DFT results

| crystal | symmetry | system | method | remark | result | expt. |
|---|---|---|---|---|---|---|
| K6 O7 Si2 | P2₁/c, no. 14 | neutral potassium vacancy (V_K) (site 2 of 3), pure-element reservoirs, 30-atom supercell | PBE | - | ΔE_f 2.95 eV | - |
| B2 AlPd | Pm-3m | Mg substituting for Al, 1 in 16 | PBEsol | - | D(E) averaged from about 0.4 eV below to about 0.4 eV above E_F 0.315 states/eV per atom | - |
| Pt3Se4Te2 | P3m1 | - | PBE+rVV10L | doubtful: it includes the strain energy of another functional's geometry | formation energy from the elements -0.36 eV per atom | - |
| Ge1 O4 Si1 | P2₁/c, no. 14 | neutral oxygen vacancy (V_O) (next to 1 Ge and 2 Si), pure-element reservoirs, 36-atom supercell | r2SCAN | doubtful: it includes the strain energy of another functional's geometry | ΔE_f 5.58 eV | - |
| L12 Pt3Mn | Pm-3m | (111) surface, 6.8 Å film | RPBE | - | calculated E_gap 0.00 eV | - |
| HgSO4 | Pmn21 | (100) surface, 6.6 Å film | HSEsol | - | conduction band minimum below the vacuum level 5.26 eV | - |
| Al1 Cu2 Ga1 O4 | P3̄m1, no. 164 | (101̄0) surface, film thickness 12.6 Å | LDA | - | valence band maximum below the vacuum level 5.31 eV | - |
| iron (Fe) | Fm3̄m, no. 225 | (111) surface, film thickness 3.9 Å | PBE | doubtful | D(E) averaged from about 0.2 eV below to about 0.2 eV above E_F 2.090 states/eV per atom | - |
| body-centered cubic niobium | - | (111) surface, film thickness 6.6 Å | r2SCAN | - | electron work function 3.60 eV | work function 4.37 eV (single crystal, (111) face, recommended from several methods) |
| C1 N1 Nb2 | Pm, no. 6 | tungsten incorporated on the niobium sublattice (W_Nb) (site 5 of 8), on 1 of 16 sublattice sites | r2SCAN+rVV10 | doubtful: it includes the strain energy of another functional's geometry | substitution energy E_sub 1.92 eV | - |
| TaSnS2Se2 | Pm | sheet, 1 layer | PBEsol | - | calculated E_gap 0.00 eV | - |
| B2 ScAg | Pm3̄m, no. 221 | - | PBE | - | D(E) averaged from about 0.2 eV below to about 0.2 eV above E_F 0.860 states/eV per atom; ⟨v_F⟩ 4.311 10⁵ m/s | - |
| Al1 In1 N2 | Pmn2₁, no. 31 | (100) surface, film thickness 9.9 Å | PET-MAD-S 1.6 (machine-learned potential) | - | surface energy σ 1.62 J m⁻² | - |
| La5 O9 Y1 | P3m1, no. 156 | neutral lanthanum vacancy (V_La) (site 5 of 5), 45-atom host supercell | PBEsol | - | calculated width of the largest electronic gap close to E_F 3.800 eV; calculated occupied-unoccupied gap 0.000 eV | - |
| Pb3 S5 Sn2 | C2/m, no. 12 | (010) surface, film thickness 5.8 Å | r2SCAN | - | valence band maximum below the vacuum level 4.54 eV | - |
| Ge2 Se1 Te1 | P2₁/m, no. 11 | freestanding sheet, 2L | rev-vdW-DF2 | doubtful: the cells may differ in a second way, such as a distortion that only some of them made, so their differences needn't come from the stated change | calculated E_g^dir 0.456 eV | - |
| Ga1 In1 S1 Se1 | P6̄m2, no. 187 | neutral sulfur vacancy (V_S), 32-atom host supercell | HSE06 | - | calculated occupied-unoccupied gap 0.641 eV | - |
| C49 titanium disilicide | Cmcm, no. 63 | - | revPBE | doubtful: it includes the strain energy of another functional's geometry | formation energy from the elements -0.53 eV per atom | TiSi2 (Fddd): formation enthalpy -160 kJ/mol (mass spectrometry) |
| Ga1 In5 N6 | P3m1, no. 156 | - | PBEsol | - | lattice parameter a 3.479 angstrom; unit-cell parameter c 16.96 angstrom | - |
| Y2ScAlN4 | R-3m | neutral Y vacancy, 32-atom cell, from the pure elements | PET-OMat-S (machine-learned potential) | - | ΔE_f 7.81 eV | - |
| Hf1 S4 Ti1 | P2/m, no. 10 | freestanding sheet, 1L nanosheet | LDA | - | conduction band minimum below the vacuum level 5.94 eV | - |
| α-quartz SiO2 | P3221 | (0001) surface, 5.5 Å film | PBE | - | valence band maximum below the vacuum level 8.23 eV | SiO2 (amorphous): ionisation energy 9.4 eV |
| Au1 Co1 Mo1 Ti1 | P4mm, no. 99 | (110) surface, film thickness 6.7 Å | PBE | - | surface energy σ 1.79 J m⁻² | - |
| Ir1 O4 Ti1 | Cmmm, no. 65 | - | PBEsol | - | lattice parameter a 6.403 angstrom; lattice parameter b 6.442 angstrom; unit-cell parameter c 3.058 angstrom; crystallographic density D_x 8.007 g/cm³; mean nearest-neighbour (NN) spacing 1.968 angstrom; minimum distance between any two atoms 1.965 angstrom | - |
| Al2 Co1 Ni1 | P4/mmm, no. 123 | (110) surface, film thickness 6.1 Å | LDA | - | D(E) averaged from about 0.2 eV below to about 0.2 eV above E_F 0.618 states/eV per atom; electron spin polarization in an energy window around E_F 0.69 %; highest spin magnetic moment among all atomic sites 0.067 Bohr magnetons | - |
| B1 Na1 Pt3 | P6/mmm, no. 191 | neutral boron vacancy (V_B), 30-atom host supercell | r2SCAN | - | average outward displacement of the defect's nearest neighbors -0.041 angstrom; maximum change in position of a host atom 0.116 angstrom | - |
| Al1 In1 O6 Sc2 | Cm, no. 8 | - | PBEsol | - | average electron effective mass 0.41 m_0 | - |
| MgZnTe2 | Pmc21 | - | HSE06@PBE | - | calculated E_g^dir 2.314 eV | - |
| Mg1 O3 Zn2 | P3m1, no. 156 | aluminum incorporated on the zinc sublattice (Al_Zn) (site 3 of 4), on 1 of 12 sublattice sites | LDA | doubtful: it includes the strain energy of another functional's geometry | substitution energy E_sub -2.44 eV | - |
| Nb1 O8 Ti3 | Cmmm, no. 65 | - | SevenNet-l3i5 (machine-learned potential) | - | VRH shear modulus G 89.88 GPa; E_VRH 235.5 GPa; Poisson's ratio from the Hill-averaged bulk and shear moduli 0.310 | - |
| Ir1 Li2 O6 Re1 | R3̄, no. 148 | (112̄0) surface, film thickness 10.3 Å | LDA | doubtful: it includes the strain energy of another functional's geometry | surface energy σ 1.74 J m⁻² | - |
| Al3 Cu1 | Pm3̄m, no. 221 | (111) surface, film thickness 4.5 Å | PBE | doubtful: it includes the strain energy of another functional's geometry | surface energy σ 0.78 J m⁻² | - |